Within optB86b-vdW, Ti2NbV2Fe (space group C2/m) (-1.5% (100) biaxial strain) (remark: doubtful: the average over energy may be far from the value at the Fermi level itself, and can even change the other way) is found to have a DOS within ~0.2 eV of E_F of 0.895 states/eV per atom.
Within DFT (PBEsol), Co2HfGe2 (space group I4/mmm) is found to have a calculated electronic band gap of 0.00 eV.
Within PET-MAD-S 1.6 (machine-learned potential), Pb3Sn2S5 (space group Immm) is found to have a volume of 26.0 Å3/atom.
Within MEAM (force field), V5Ni (space group Cmmm) (at a pressure of 4.5 GPa) (remark: without LO-TO splitting) is found to have a highest optical phonon frequency at Γ of 343 cm⁻¹.
Within OFR2, Cd2SnGeP4 (space group I-4) (+3.6% (100) biaxial strain) is found to have a strain energy per atom of 16.68 meV per atom and an average in-plane stress (tensile positive) of 3.001 GPa.
Hf2GeTiO8 (space group Cmmm) was studied in DFT (PBEsol), where its bulk modulus K equals 229 GPa.
Within DFT (r2SCAN), Ag2SeO4 (space group Fddd) is found to have a volume of 14.8 Å3/atom. Measurements on Ag2SeO4 (Fddd) find a volume of 14.60 Å³/atom (diffraction).
Within PET-MAD-S 1.6+D3(BJ) (machine-learned potential), LaClBrI (space group R3m) is found to have an isotropic shear modulus μ (Hill approximation) of 6.03 GPa, an aggregate Young's modulus Y (VRH) of 16.78 GPa, an elastic modulus C11 of 62.05 GPa, an elastic modulus C12 of 56.00 GPa, an elastic modulus C13 of 13.06 GPa and an elastic modulus C33 of 18.41 GPa.
Within DFT (PBEsol), Ti2C (space group Fd-3m) is found to have a volume of 13.0 Å3/atom.
Within revTPSS, Y6Al2C (space group Fm-3m) (remark: doubtful: the average over energy may be far from the value at the Fermi level itself, and can even change the other way) is found to have a DOS within ~0.2 eV of E_F of 0.674 states/eV per atom.
Within non-SCC DFTB (tight binding), Si5C3 (space group R3m) (uniaxial [0001] strain of +2%, laterally clamped) (remark: doubtful: it relaxed to a cell whose proportions differ from the given one's by over 8%; without LO-TO splitting) is found to have a highest optical phonon frequency at Γ of 991 cm⁻¹.
NaCd2AlS4 (space group I-42m) was studied in DFT (PBEsol), where its electron band mass equals 0.21 m_0.
Within DFT (r2SCAN), LaZn3Si (space group P4mm) is found to have a DOS within ~0.2 eV of E_F of 0.307 states/eV per atom, an intraband plasma frequency ω_p (isotropic average) of 4.248 eV, a free-carrier plasma energy in the ab plane of 4.227 eV, an intraband plasma frequency ω_p (E ∥ c) of 4.292 eV, a mean ρ_0 × λ over crystal directions of 18.93 10⁻¹⁶ Ω m² and an in-plane ρλ product of 18.60 10⁻¹⁶ Ω m².
Rb4AuBr2Cl (space group P2/m) was studied in TASK (remark: doubtful), where its hole effective mass (harmonic mean over directions) equals 3.279 m_0.
Within rVV10, SrZnPd2Ga (space group I-4m2) is found to have a DOS within ~0.2 eV of E_F of 0.434 states/eV per atom.
PdSnF6 (space group R-3) (+0.75% (0001) biaxial strain) was studied in DFT (r2SCAN), where its lowest Γ-point phonon frequency excluding acoustic modes (imaginary reported as negative) equals -45.15 cm⁻¹.